{"compound": "Li2SrGa2", "space_group": "I4/mmm, No. 139", "system": "+3% biaxial (001) strain at constant perpendicular cell length", "method": "PET-OMat-S (machine-learned potential)", "remark": "without LO-TO splitting", "highest Γ-point phonon frequency [1/cm]": 299}
{"compound": "magnesium fluorozirconate", "space_group": "Fm-3m, No. 225", "system": "at p = 20 GPa", "method": "DFT (PBE)", "remark": "without LO-TO splitting", "highest Γ-point phonon frequency [1/cm]": 809}
{"compound": "ThO2", "space_group": "Fm-3m", "method": "PET-MAD-S 1.6 (machine-learned potential)", "remark": "without LO-TO splitting", "highest Γ-point phonon frequency [1/cm]": 444, "measured": "highest zone-centre phonon 466 cm⁻¹ (by Raman spectroscopy, on a single crystal)"}
{"compound": "InAlAsSb", "space_group": "Pmm2, No. 25", "system": "+1% biaxial strain parallel to (001)", "method": "PBE+D4", "remark": "without LO-TO splitting", "highest Γ-point phonon frequency [1/cm]": 322}
{"compound": "CsNaMnH6", "space_group": "F-43m, No. 216", "method": "DFT (PBEsol)", "remark": "without LO-TO splitting", "highest Γ-point phonon frequency [1/cm]": 1699}
{"compound": "HgCl", "space_group": "I4/mmm", "system": "on the lattice of HgBr", "method": "DFT (LDA)", "remark": "without LO-TO splitting", "highest Γ-point phonon frequency [1/cm]": 268, "measured": "unstrained HgCl (I4/mmm): highest zone-centre phonon 270 cm⁻¹ (A1g symmetric Hg-Cl stretch, Raman)"}
{"compound": "nickel monosilicide", "space_group": "F-43m, No. 216", "system": "at p = 12 GPa", "method": "RPBE", "remark": "without LO-TO splitting", "highest Γ-point phonon frequency [1/cm]": 414, "measured": "NiSi (Pnma): highest zone-centre phonon 398 cm⁻¹ (film, Raman scattering at room temperature)"}
{"compound": "2H-gallium monophosphide", "method": "DFT (LDA)", "remark": "without LO-TO splitting", "highest Γ-point phonon frequency [1/cm]": 374, "measured": "GaP (F-43m): highest zone-centre phonon 364.8 cm⁻¹ (far-infrared ellipsometry)"}
{"compound": "Sc5InN6", "space_group": "P-3m1", "method": "PET-OMAD-S (machine-learned potential)", "remark": "without LO-TO splitting", "highest Γ-point phonon frequency [1/cm]": 642}
{"compound": "Ag3Cu3AlSn", "space_group": "Pm, No. 6", "method": "MACE-MPA-0 (machine-learned potential)", "remark": "without LO-TO splitting", "highest Γ-point phonon frequency [1/cm]": 236}
{"compound": "RuAl2", "space_group": "I4/mmm", "system": "-1.5% uniaxial strain along [100]", "method": "MACE-MPA-0 (machine-learned potential)", "remark": "without LO-TO splitting", "highest Γ-point phonon frequency [1/cm]": 421}
{"compound": "lanthanum copper oxyselenide", "space_group": "P4/nmm, No. 129", "method": "DFT (PBEsol)", "remark": "without LO-TO splitting", "highest Γ-point phonon frequency [1/cm]": 437}